Calculations on a sheet of ZnCl2 [P42/nmc] (2 layers) with vdW-DF-cx yield a calculated energy band gap of 4.15 eV. Calculations on silver indium tungstate (AgInW2O8) [P2/c] with PBEsol yield a calculated energy band gap of 1.81 eV. In the lab, AgInW2O8 (P2/c) shows a band gap of 3.12 eV (nanostructure, UV-vis diffuse reflectance). With r2SCAN, we obtain for a 2D slab of GaAl5Se6 a calculated energy band gap of 2.36 eV. Calculations on the (0 0 1) face of monoclinic hafnia [P2_1/c] (5.2 Å thick) with PBEsol yield a calculated energy band gap of 4.29 eV. Experimentally, bulk HfO2 (monoclinic, P21/c) has a band gap of 6.0 eV (approximate).